According to revPBE, Ti4HCl in P2/m has a calculated band gap of 0.00 eV. According to PET-OMat-S (machine-learned potential), anatase titanium(IV) oxide in I4₁/amd (-2% (110) biaxial strain) has a volume of 11.5 Å³/atom. When unstrained TiO2 (I41/amd) is measured, the volume is 11.37 Å³/atom (298 K, diffraction). According to PET-OMat-S (machine-learned potential), W₂TaCN₂ in P3m1 has a lowest optical phonon at the zone centre (negative if imaginary) of 99.21 cm⁻¹. According to PBE, a sheet of GeS (+2% biaxial strain in its plane) has a calculated smallest direct gap of 2.030 eV. At the LDA level, AlNi₂O₄ in Fd3̄m shows a density of states within about 0.4 eV of the Fermi level of 0.530 states/eV per atom, a spin polarisation near the Fermi level of 66.36 % and a largest spin moment on one atom of 1.145 μB. At the HSE06@PBE level, a two-dimensional (2D) nanosheet of CdSe (cadmium(II) selenide) shows a calculated band gap of 1.04 eV. According to LDA, B2 ZnAu in Pm3̄m (-3.6% (001) biaxial strain) has a density of states within about 0.2 eV of the Fermi level of 0.232 states/eV per atom, a mean Fermi velocity of 15.18 10⁵ m/s and a mean in-plane stress, positive in tension of -0.565 GPa. According to r2SCAN+D3(BJ), In2Al2N3Sb in P3m1 (at 2 GPa) has a lattice constant a of 3.193 Å, a lattice constant c of 14.45 Å, a density of 5.820 g/cm³, a mean distance to the nearest neighbour of 2.064 Å, a shortest distance from Al to its first shell of neighbours of 1.867 Å and a longest distance from Al to its first shell of neighbours of 1.923 Å.